DFT results

crystal	symmetry	system	theory	remark	result	observed
Rb4HgP2	R-3m	-	GGA-PBEsol	-	formation energy per atom -0.35 eV atom⁻¹	-
Ba2La4SO7	R3m	+1.5% (0001) biaxial strain	PET-OMAD-S+D3(BJ) (machine-learned potential)	-	volume per atom 20.6 Å³ per atom	-
ZrAuIn	F-43m	-	r²SCAN	-	formation energy per atom -0.62 eV atom⁻¹	-
Ru2Ag	R32	-	r2SCAN+D3(BJ)+SOC	-	calculated E_g 0.00 eV	-
CsMgAuSe2	P2/c	-	GGA-PBEsol	doubtful: it relaxed to a cell whose proportions differ from the given one's by over 8%	electron effective mass 0.37 m_0	-
epsilon-Au3In	-	+1.5% (001) biaxial strain	MACE-MPA-0 (machine-learned potential)	-	energy difference ΔE with respect to the unstrained lattice 1.705 meV/atom; mean in-plane stress σ_∥ (positive = tensile) 0.935 GPa	-
NbWAl	I4mm	on the lattice of VWAl	r²SCAN	-	mean NN distance 2.661 Å; average nearest-neighbor distance at the 14-coordinate Nb site 2.861 Å	-
SrPtO3	P6322	-	r2SCAN+D3(BJ)	-	formation energy per atom -1.72 eV atom⁻¹	-
TiWN2	I41/amd	-	r²SCAN	-	density of electronic states g(E) within roughly 0.2 eV on either side of the Fermi level 0.524 states/eV per atom	-
ScCoAgZn	Imm2	-	GGA-PBEsol	-	net magnetization 0.13 μB/atom	-
GaAl2N3	P3m1	-1% (0001) biaxial strain	DD-r2SCANH	-	calculated direct band gap 5.113 eV	GaAl2N3 (alloy, P63mc): band gap 4.87 eV (film, optical transmittance and reflectance)
In5Al2P4As3	R3m	+1.6% (0001) biaxial strain	HSE	-	perpendicular strain ε_⊥ along the (0001) normal -0.855 %	-
PdAuZn	Cm	-0.75% biaxial strain in the (001) plane	r²SCAN	-	density of electronic states g(E) within roughly 0.2 eV on either side of the Fermi level 0.215 states/eV per atom; energy difference ΔE with respect to the unstrained lattice 1.130 meV/atom; mean in-plane stress σ_∥ (positive = tensile) -1.564 GPa	-
Y2O2Se	P-3m1	-1% axial strain in the [11-20] direction	PET-OMAD-S (machine-learned potential)	-	average κ_L at 300 K 14.71 W m⁻¹ K⁻¹; lattice thermal conductivity κ_⊥ (normal to c) at 300 K 15.55 W m⁻¹ K⁻¹; κ_L,c(300 K) 13.01 W m⁻¹ K⁻¹; Tr(κ_L)/3 at 300 K with zero isotopic mass variance 15.25 W m⁻¹ K⁻¹	-
ZrTeS4	P2/m	-	PET-MAD-S 1.6+D3(BJ) (machine-learned potential)	-	bulk modulus B_0 32 GPa	-
Zn2SSe	P3m1	-	PET-MAD-S 1.6+D3(BJ) (machine-learned potential)	-	volume per atom 20.8 Å³ per atom	-
Sc2InAl2N5	I4mm	-	DFT-LDA	-	direction-averaged hole mass m_h (harmonic mean) 0.523 m_0	-
Ti4Al3	I4/mmm	lattice fixed to that of V4Al3	HSE12s	-	calculated E_g 0.00 eV	-
FeTi	R-3m	-	WC	-	density of electronic states g(E) within roughly 0.4 eV on either side of the Fermi level 0.484 states/eV per atom	-
SrCu3Zn2	P6/mmm	-	SevenNet-0 (machine-learned potential)	-	bulk modulus B_0 66 GPa	-
CaSnF6	Fm-3m	-	r2SCAN-L	-	formation energy per atom -3.16 eV atom⁻¹	-
ZrTiPd	I4mm	-	EAM (force field)	doubtful: it relaxed to a cell whose proportions differ from the given one's by over 8%	lowest Γ-point phonon frequency excluding acoustic modes (imaginary reported as negative) 154.1 cm⁻¹	-
ScAgPb	F-43m	-	HSE	doubtful: it includes the strain energy of another functional's geometry	formation energy per atom -0.32 eV atom⁻¹	-
BaCaAu4Si4	Cmmm	-	SevenNet-0 (machine-learned potential)	-	G_VRH 17.44 GPa; E_VRH 48.88 GPa; highest phonon frequency at q = 0 for the cell used in the calculation 376.1 cm⁻¹; formation energy referenced to the I4/mmm phases of CaAu2Si2 and BaAu2Si2 9.776 meV/atom; Poisson's ratio ν_H in the Hill approximation 0.402; longitudinal acoustic velocity (polycrystalline average) 3.500 km/s	-
In4N3P	P3m1	-	MS1	-	formation energy per atom 0.15 eV atom⁻¹	-
Ge4SSeTe2	R3m	3 GPa	HISS	-	calculated direct band gap 0.875 eV	-
MgSc2Se	R-3m	-	HSE12s	-	density of electronic states g(E) within roughly 0.2 eV on either side of the Fermi level 0.643 states/eV per atom; average electron speed at the Fermi level 4.092 10⁵ m/s	-
Y2PdAg	P4/mmm	(110) biaxial strain, ε_∥ = +2%, ε_⊥ = 0	r²SCAN	-	density of electronic states g(E) within roughly 0.2 eV on either side of the Fermi level 0.741 states/eV per atom; mean in-plane stress σ_∥ (positive = tensile) 3.211 GPa	-
chalcopyrite ZnSnP2	-	-	LAK	doubtful: it includes the strain energy of another functional's geometry	formation energy per atom -0.30 eV atom⁻¹	formation enthalpy -86.6 kJ/mol, or -0.224 eV/atom
Fr2Tl3InCl6	Amm2	-	r2SCAN+SOC	doubtful: the cells may differ in a second way, such as a distortion that only some of them made, so their differences needn't come from the stated change	volume per atom 37.6 Å³ per atom	-
TiCuSiP	P4/nmm	on the lattice of ZrCuSiP	GGA-PBEsol	-	density of electronic states g(E) within roughly 0.2 eV on either side of the Fermi level 0.275 states/eV per atom	-
Lu3S2	R-3m	-	GGA-PBEsol	without LO-TO splitting	maximum zone-center phonon frequency (no LO-TO splitting) 300 cm⁻¹	-